Calculated properties

1. gamma′-AlCo3, +3% (001) biaxial strain: SCAN magnetic moment 1.13 μB per atom
2. C17H22B10 [P-1]: HSE06+D3(BJ) (remark: doubtful: the cell isn't fully relaxed) theoretical energy band gap 2.73 eV
3. HfTa2Ir3Zn6 [Cmm2]: PET-OMat-S (machine-learned potential) lowest zone-center optical phonon frequency (negative if imaginary) 34.46 1/cm
4. rock-salt TaC: r²SCAN density of electronic states g(E) within roughly 0.2 eV on either side of the Fermi level 0.300 states/eV per atom, Fermi velocity averaged over the Fermi surface 9.969 10⁵ m/s
5. CuBSSe [Cc]: r²SCAN lowest photon energy hν with α ≥ 10 μm⁻¹ 2.919 eV, R(589 nm) 27.84 %, n at 589 nm 3.234, imaginary refractive index (589 nm) 0.004, n at 193 nm 2.698, imaginary refractive index (193 nm) 1.435
6. Co2NiIr2Al5 [P1], Cm-ordered: r²SCAN mean atomic volume 12.5 Å³ per atom
7. In4GeBi2Te [I-42m]: HSE06 ΔEf -0.13 eV/atom
8. CdBiO2F [P2_1/m]: SevenNet-0+D3(BJ) (machine-learned potential) ΔEf -1.54 eV/atom
9. BaP2O4H4 [Ccce], uniaxially strained by +1% along [001]: r²SCAN+D3(BJ) mean atomic volume 13.0 Å³ per atom; vs experimental value: unstrained BaP2O4H4 (Ccce): volume 13.64 Å³/atom (296 K, diffraction)
10. TaTi2W3Al2 [C2]: r²SCAN mean atomic volume 16.0 Å³ per atom
11. Rb3ErV2O8 [P-3m1]: r²SCAN (remark: not the ground state) maximum site-projected spin moment 2.928 Bohr magnetons
12. H8TiP2F6 [P-3m1]: r²SCAN+D3(BJ) ΔEf -1.52 eV/atom
13. C3H7NO2Se [P212121], on the lattice of C3H7NO2S: HSE12s (remark: doubtful) direction-averaged hole mass mh (harmonic mean) 5.996 mₑ
14. Cs2InBiI6 [R3], in the Rb2InBiI6 lattice: PBEsol theoretical lowest direct bandgap 0.316 eV
15. CsTiSe2 [C2/c], -2% biaxial strain in the (100) plane: MGGAC maximum site-projected spin moment 0.908 Bohr magnetons
16. CaNiO2 [P4/mmm], at a pressure of 4 GPa: HSE06 (remark: doubtful) magnetic moment 0.00 μB per atom
17. Ti2GaN [R-3m]: MACE-MPA-0 (machine-learned potential) lowest zone-center optical phonon frequency (negative if imaginary) 118.2 1/cm
18. UPTe [P4/nmm]: HSE06 (remark: doubtful: it relaxed to a cell whose proportions differ from the given one's by over 8%) ΔEf -1.18 eV/atom
19. AgReO4 [I4_1cd]: PBE0 (remark: doubtful: the cell isn't fully relaxed) mean atomic volume 18.4 Å³ per atom; vs experimental value: AgReO4 (I41/a): volume 14.18 Å³/atom (297 K, diffraction)
20. Cu6BiSn [P-6m2]: r²SCAN ρ_calc 9.825 g/cm³, average nearest-neighbor distance 2.598 Å, unit-cell edge length a 5.713 Å, length of lattice vector c 4.240 Å, mean Bi-site bond distance (CN = 12) 2.842 Å
21. ordered Mg0.25Zn0.75O [Pm], uniaxially strained by -0.75% along [001]: PET-OMat-S (machine-learned potential) mean atomic volume 12.3 Å³ per atom
22. C10H10Cl4N2Pt [C2/m], at a pressure of 3 GPa: r²SCAN+D3(BJ) lowest zone-center optical phonon frequency (negative if imaginary) 67.30 1/cm
23. PtS2 [P-3m1], in the NiS2 lattice: r²SCAN+D3(BJ) Voigt–Reuss–Hill shear modulus 64.03 GPa, modulus of elasticity (Hill average) 161.9 GPa, second-order elastic constant C11 334.0 GPa, second-order elastic constant C12 131.7 GPa, second-order elastic constant C13 89.07 GPa, second-order elastic constant C33 77.98 GPa
24. ordered Sn0.5Ge0.5 [P6_3mc]: TPSS mean atomic volume 28.6 Å³ per atom